First-principles data

Crystal, Symmetry, Theory, Calculated band gap [eV], expt.
C12H15N5O5, "P-1, #2", hybrid DFT (HSE06), 2.66, -
SrCaZn2Ge2, "P-3m1, #164", hybrid DFT (HSE06), 0.00, -
NiMnV2O7, "C2, #5", hybrid DFT (HSE06), 2.44, -
cesium tetrabromocadmate (Cs2CdBr4), "Pnma, #62", hybrid DFT (HSE06), 4.51, -
ordered Sn0.75Ge0.25Te, "P4/mmm, #123", hybrid DFT (HSE06), 0.00, -
tungsten diselenide (WSe2), "P-6m2, #187", r2SCAN+rVV10, 1.46, "WSe2 (P-6m2): optical gap = 1.74 eV (film, 1 layer, 12 K, micro-photoluminescence)"
FeCo2InN, P4/mmm, hybrid DFT (HSE06), 0.00, -
Rb2UAs2S6, "C2/m, #12", hybrid DFT (HSE06), 1.77, -